monoclinic Cs3RbAu2P2 (Pm), biaxially strained by -1.5% in the (001) plane; r2SCAN+SOC; strain-induced change in total energy 0.870 meV atom⁻¹; ⟨σ∥⟩ (tension positive) -0.276 GPa
baddeleyite-type TaNO, biaxially strained by -0.8% in the (010) plane; r²SCAN; V/N 10.6 Å³/atom [measured: unstrained TaNO (P21/c): volume 10.76 Å³/atom (diffraction)]
monoclinic Cs2RbKCl4 (P2/m); r²SCAN; Cl–neighbour distance averaged over the 6 closest atoms 3.368 angstrom
monoclinic LaYSc2Au4Ga4 (C2/m); BLYP (remark: doubtful: it includes the strain energy of another functional's geometry); enthalpy of mixing ΔH_mix from the P-3m1 end members YScAu2Ga2 and LaScAu2Ga2 9.317 meV atom⁻¹
tetragonal Mo4WRu3 (I4/mmm); GGA-PBEsol; average DOS within approximately ±0.2 eV of the Fermi level 1.358 states/eV per atom
cubic Bi3FeO (Pm-3m); GGA-PBEsol (remark: not the ground state; doubtful); spin polarization near the Fermi level -54.13 %
tetragonal Hf2PdCu3 (P4mm); MS-B86bl; average DOS within approximately ±0.2 eV of the Fermi level 0.422 states/eV per atom
trigonal RuSeF (P3m1); RPA@PBEsol (remark: doubtful: it includes the strain energy of another functional's geometry); formation energy from the elements -0.65 eV per atom
RhIn2 (I4/mcm); r²SCAN (remark: doubtful: the cell's symmetry or starting geometry may have kept it from a lower structure); unit-cell parameter a 6.413 angstrom; length of lattice vector c 5.905 angstrom; density ρ 9.096 g/cm^3; average nearest-neighbour interatomic distance 2.753 angstrom; In–neighbour distance averaged over the 4 closest atoms 2.753 angstrom
Sc2PbS4 (R-3m); r2SCAN+D3(BJ); lowest optical phonon frequency at Γ (imaginary shown as negative) 15.80 1/cm
cubic ScAgZnAl (F-43m); OFR2; V/N 16.6 Å³/atom
Ge3S5Se (Cm), +3% biaxial strain in the (001) plane; optB88-vdW; V/N 21.7 Å³/atom
tetragonal zinc titanium nitride (I-42d), [001], [100] shear strain component = +3.38%; GGA-PBEsol; lowest optical phonon frequency at Γ (imaginary shown as negative) 151.5 1/cm; ⟨ε∞⟩ 8.219; n_avg (long-wavelength limit, mean over directions) 2.867
triclinic AlBr2I (P-1); DD-PBE0; computed minimum direct energy gap 5.955 eV
rhombohedral BaZn2Sn (R-3m); r²SCAN; c-axis resistivity scaling figure of merit (ρ0λ) 17.56 10⁻¹⁶ Ω m²
tetragonal MnFeZn4 (P4/mmm); PBEsol+SOC; magnetic moment per atom 0.80 Bohr magnetons per atom
tetragonal lanthanum sulfide bromide (P4/nmm); HSE06+D3(BJ) (remark: doubtful: it includes the strain energy of another functional's geometry); formation energy from the elements -2.52 eV per atom
tetragonal CsZn4BiAs2 (P4/mmm), uniaxially strained by +1% along [001]; HISS; lowest optical phonon frequency at Γ (imaginary shown as negative) -26.41 1/cm
tetragonal cadmium thioaluminate (I-4), keeping the CdAl2Se4 lattice; HSE06+BSE; BSE refractive index at 589 nm 2.398
HfNbCr4 (F-43m), +1.5% biaxial strain in the (110) plane; GGA-PBEsol; lowest optical phonon frequency at Γ (imaginary shown as negative) 167.3 1/cm
orthorhombic BaRaSe2 (Pmmn), (2,2) superlattice; GGA-PBEsol; V/N 36.8 Å³/atom
orthorhombic GaAl3N3P (Amm2); r²SCAN; unit-cell parameter a 3.292 angstrom; unit-cell parameter b 6.699 angstrom; length of lattice vector c 9.237 angstrom; density ρ 3.646 g/cm^3; average nearest-neighbour interatomic distance 1.983 angstrom; shortest Al–X distance (X in the first shell) 1.936 angstrom
cubic BaCd4La (F-43m); r²SCAN; V/N 27.9 Å³/atom
SiCl4 (I-42m), on the lattice of SiBr4; PET-MAD-S 1.6+D3(BJ) (machine-learned potential) (remark: without LO-TO splitting); highest phonon wavenumber at q = 0 (without LO–TO splitting) 582 1/cm